DFT results

compound; symmetry; system; theory; remark; result; expt.
AlB2; P6/mmm; +2.25% biaxial strain in the (10-10) plane; DFT (LDA); -; volume 9 Å³/atom; -
GeBiSbTe4; -; sheet; DFT-PBE; -; calculated smallest direct gap 0.612 eV; -
TiSnS4; P3m1, #156; -; PET-OMAD-S+D3(BJ) (machine-learned potential); without LO-TO splitting; highest zone-center phonon frequency 375 cm-1; -
CeSi; Pnma; -; DFT-PBE; -; "density of states within about 0.2 eV of the Fermi level 2.901 states/eV per atom; spin polarisation near the Fermi level 54.44 %; largest spin moment on one atom 0.664 μB"; -
PtRhAl2; P4/mmm; at 12 GPa; DFT-PBEsol; -; volume 13 Å³/atom; -
CuAu-ordered Ga2PAs; -; (001) plane strained biaxially by +1.6%; DFT-PBEsol; -; calculated band gap 0.5 eV; unstrained GaP0.5As0.5 (alloy, F-43m): band gap 2.05 eV
CaI2; Pnnm, #58; -; GW (G0W0 from PBE); -; calculated smallest direct gap 5.786 eV; -
SnSi5C6; P3m1, #156; P = 6 GPa; DFT-PBE; -; hole mass (harmonic mean over directions) 0.574 m_e; -
double perovskite Ca3WO6; -; biaxially strained by +1.6% in the (001) plane, cell otherwise fixed; mBJ; -; calculated band gap 4.1 eV; unstrained Ca3WO6 (P21/c): band gap 3.6 eV (powder, diffuse reflectance)
SrAl2TiO6; P4/mmm, #123; -; AM05; -; calculated band gap 0.4 eV; -
AgAl3; Cmmm; -; PET-OMAD-S (machine-learned potential); -; volume 16 Å³/atom; -
BaSrTi2O6; Amm2, #38; P = 6 GPa; DFT-PBE; -; calculated smallest direct gap 2.135 eV; BaSrTi2O6 (alloy, Pm-3m): smallest direct gap 3.96 eV (film, optical transmittance)